First-principles data

ZrHf2N4 in Pm, neutral F interstitial, 28-atom cell by vdW-DF => theoretical widest gap in the density of states around EF 1.848 eV, theoretical HOMO-LUMO gap 0.320 eV
Al2GaN3 in P-3m1, substitutional O impurity at the N site (site 4 of 4), site fraction 1/24 by GGA-PBE => theoretical widest gap in the density of states around EF 1.812 eV, theoretical HOMO-LUMO gap 0.000 eV [experiment: Al2GaN3 (alloy, P63mc): band gap 4.87 eV (film, optical transmittance and reflectance)]